Hf2GaSb3 in P-4m2, No. 115
functional: phonons alone in PBEsol, at 300 K
electron mean free path λ (300 K): 8.6 nm

HfCu2Zn in Fm-3m
functional: DFT-r2SCAN
300 K resistivity of 8-nm-wide square nanowires calculated with the r²SCAN functional: 28.4 μΩ cm

AgInSiTe4 in I-4, No. 82
functional: r²SCAN+rVV10
heat of formation: -0.24 eV per atom

BaUO2Br6 in P1, No. 1
functional: DFT-r2SCAN
average volume per atom: 33.5 Å^3/atom

Bi4Ti3O12 in R3, No. 146
functional: DFT-r2SCAN
total magnetic moment per atom: 0.00 Bohr magnetons per atom

Hg2Sb3I in C2/c, No. 15
functional: r²SCAN, of the electrons alone, at long wavelengths
birefringence: 0.331
refractive index n: 3.775

PbGe2O5 in C2/c, No. 15
functional: DFT-HSE06
calculated bandgap energy: 3.69 eV

TlPb2Bi in P4/mmm, No. 123
functional: PBEsol, at 300 K with vibrations
V(300 K) from PBEsol including phonons: 30.77 Å^3/atom

NH3 in P63/mmc
functional: r²SCAN+rVV10
average volume per atom: 9.8 Å^3/atom

Pb2AcF7 in R3m, No. 160
functional: r²SCAN+rVV10
calculated bandgap energy: 4.91 eV

YNiSi2 in Cmcm, No. 63, wavelength: 633, thickness: 10
functional: DFT-PBEsol
plasma energy (minimum over polarisation directions): 3.86 eV
spectral reflectance at 633 nm: 54 %
plasmonic figure of merit −ε′/ε″ at 633 nm: 0.00
lightness L*: 78
red–green coordinate a*: 0.00
CIELAB b*: 0.00

NaSrCu2P2 in P-3m1, No. 164
functional: DFT-r2SCAN
heat of formation: -0.67 eV per atom

Li3Al5 in Cmmm, No. 65
functional: DFT-r2SCAN
heat of formation: -0.10 eV per atom

CsCdAuSe2 in Cmme, No. 67
functional: r²SCAN+rVV10
min. optical phonon freq. (Γ point): 38 cm-1
highest Γ-point phonon frequency including LO–TO splitting: 238 cm-1

CsCu5S3 in Pmma
functional: r²SCAN+rVV10
theoretical density: 5.55 g cm⁻³
ΔE vs. competing phases: 0 meV/atom
energy of cohesion: 3.89 eV per atom

KLaS2 in R-3m, No. 166
functional: DFT-HSE06
calculated bandgap energy: 3.49 eV
measured: KLaS2 (R-3m): optical gap 3.82 eV (at room temperature, from the photoluminescence excitation spectrum, on a lightly Eu-doped single crystal)